We ran HSE06+D3(BJ) on iodine bromide [P2$_1$/c] (at 1 GPa) (remark: doubtful: it relaxed to a cell whose proportions differ from the given one's by over 8%) and found that its V/N is 34 Å³ per atom.
We ran HSE06 on BiO$_8$SbV$_2$ [P2] (+4.5% (100) biaxial strain, out-of-plane dimension fixed) and found that its calculated minimum direct energy gap is 3.680 eV.
We ran r2SCAN on AlB3As4 [R3m] (at 10 GPa) and found that its min. optical phonon freq. at Γ (imag. as negative) is 68.37 cm-1.
When Al2B2P3As [P3m1] is calculated with BEEF-vdW, the elastic Debye temperature θ$_D$ is 581.4 K.
When scandium aluminate [Pmc2$_1$] is calculated with PBEsol, the incompressibility is 198 GPa. Experiment gives ScAlO3 (Pnma) a bulk modulus of 218 GPa (isothermal equation of state from diffraction to 5.2 GPa).
We ran r2SCAN on AgAlGeS$_4$ [I-4] and found that its min. optical phonon freq. at Γ (imag. as negative) is 60.31 cm-1.
We ran PBEsol on Al$_2$Co$_3$Cu [P4mm] ((001) plane strained biaxially by +3%) and found that its lattice constant a is 2.875 angstrom, its length of lattice vector c is 8.393 angstrom, its density ρ is 7.046 g/cm^3, its mean nearest-neighbour distance is 2.442 angstrom, its shortest Cu nearest-neighbour distance is 2.485 angstrom and its d$_{max}$ from Cu to its first coordination shell is 2.875 angstrom.
When AlAuS$_2$ [R-3m] is calculated with DD-r²SCANH, the calculated VBM–CBM gap is 2.8 eV.
When Fe$_4$S$_4$Ti [I4/m] is calculated with PET-OMat-S (machine-learned potential), the elastic constant C$_{44}$ is 25.56 GPa, the largest normal-mode wavenumber at the simulation cell's Brillouin-zone center is 365.4 cm-1, the mixing enthalpy with respect to I4/m Ti$_5$S$_4$ and I4/m Fe$_5$S$_4$ is 39.58 meV per atom, the ν$_H$ is 0.333, the polycrystalline longitudinal elastic wave velocity v$_l$ is 4.843 km s⁻¹ and the transverse elastic wave velocity in the polycrystal is 2.422 km s⁻¹.
When SnTi [P6$_3$/mmc] (in the TiGe lattice) is calculated with vdW-DF-C09 (remark: without LO-TO splitting), the maximum zone-center phonon frequency (no LO-TO splitting) is 364 cm-1.
We ran BEEF-vdW on In$_2$Rh [Fm-3m] (remark: without LO-TO splitting) and found that its maximum zone-center phonon frequency (no LO-TO splitting) is 147 cm-1.
We ran BEEF-vdW on Pb$_2$Si$_3$ [R-3m] (in the Sn$_2$Si$_3$ lattice) and found that its density of electronic states g(E) within roughly 0.2 eV on either side of the Fermi level is 0.081 states/eV per atom.
When AgSnZr$_2$ [I4/mmm] is calculated with r²SCAN-L, the V/N is 21 Å³ per atom.
When AsIn$_4$P$_3$ [R-3m] is calculated with HSE12s, the V/N is 21 Å³ per atom.
When Mo8SiGe3 [P422] is calculated with TM, the density of electronic states g(E) within roughly 0.4 eV on either side of the Fermi level is 0.797 states/eV per atom.
When IrNiTa [P6$_3$/mmc] is calculated with SCAN+rVV10, the enthalpy of formation is -0.6 eV per atom.
When In3PAsSb [Imm2] is calculated with PET-MAD-S 1.6 (machine-learned potential), the enthalpy of formation is -0.3 eV per atom.
When FeKLu$_2$Se$_6$ [R-3] is calculated with PBEsol, the enthalpy of formation is -0.9 eV per atom.
When Pb$_2$S$_3$Sn$_2$Te [Pmmm] is calculated with mBEEF, the V/N is 28 Å³ per atom.
When AuPtRhZr [Pmmm] is calculated with PET-MAD-S 1.6 (machine-learned potential), the V/N is 16 Å³ per atom.
We ran r2SCAN on HfN$_3$NbZr [P3m1] ((0001) plane strained biaxially by -2.25%) and found that its min. optical phonon freq. at Γ (imag. as negative) is 121.2 cm-1.
We ran PBEsol on CdHg$_2$MgS$_4$ [Pm] and found that its conduction-band effective mass is 0.10 mₑ.
When SrCu [R-3m] is calculated with r2SCAN, the lattice constant a is 4.288 angstrom, the length of lattice vector c is 23.47 angstrom, the density ρ is 4.030 g/cm^3, the mean nearest-neighbour distance is 2.830 angstrom, the shortest Sr nearest-neighbour distance is 3.185 angstrom and the d$_{max}$ from Sr to its first coordination shell is 3.191 angstrom.
When Al$_2$As$_3$Ga$_4$N$_3$ [P-4m2] is calculated with PET-OMat-S (machine-learned potential), the enthalpy of formation is -0.3 eV per atom.
We ran r²SCAN+D3(BJ) on lanthanum sesquisulfide [P-3m1] and found that its V/N is 26 Å³ per atom. In the lab, La2S3 (Pnma) shows a volume of 25.78 Å³/atom (diffraction).
We ran RPA@r²SCAN on AuSn [P21/m] and found that its enthalpy of formation is -0.1 eV per atom. Experiment gives AuSn (NiAs type, P63/mmc) a formation enthalpy of -30.1 kJ/mol (298 K).
We ran DD-r²SCANH on MgMn$_2$O$_3$ [C2/m] and found that its magnetic moment per atom is 0.0 μB per atom.
We ran HISS on Au2AgZn [P4/mmm] (at 6 GPa) and found that its min. optical phonon freq. at Γ (imag. as negative) is 75.73 cm-1.
We ran r2SCAN on AlGaO$_2$S$_2$Zn [C2] ((001) plane strained biaxially by +1%) and found that its strain energy per atom is 1.761 meV per atom and its mean in-plane stress (negative in compression) is 1.694 GPa.
We ran PBEsol on Be$_2$KLiP$_2$ [P-3m1] (remark: doubtful) and found that its directionally averaged hole effective mass (harmonic mean) is 0.438 mₑ.
When AuCl$_6$Cs [R-3] is calculated with PBEsol (remark: doubtful), the static dielectric constant κ is 7.
We ran HSEsol on Ni$_3$Ru$_2$ [C2/m] and found that its magnetic moment per atom is 0.7 μB per atom.